## Na3Li3V2F12 (R-3c)
r2SCAN+U results
volume per atom: 11.7 Å³ per atom
experiment: Na3Li3V2F12 (Ia-3d): volume = 11.94 Å³/atom (diffraction)

## RbNaNiAs2 (No. 63)
r²SCAN results
volume per atom: 24.2 Å³ per atom

## NaBaCeCl6 (P-31c)
r2SCAN+U results
volume per atom: 32.7 Å³ per atom

## Ti6CrFe5 (No. 71)
r²SCAN results
volume per atom: 13.6 Å³ per atom

## Ga3O3(AsO4) (No. 160)
r²SCAN results
volume per atom: 11.6 Å³ per atom

## Y2NbPd9 (No. 123)
r²SCAN results
volume per atom: 16.5 Å³ per atom

## C8H9CoNO6 (No. 2)
r2SCAN+rVV10 results
volume per atom: 9.1 Å³ per atom

## Sr2Ge3O8 (P21/c)
r²SCAN results
volume per atom: 15.2 Å³ per atom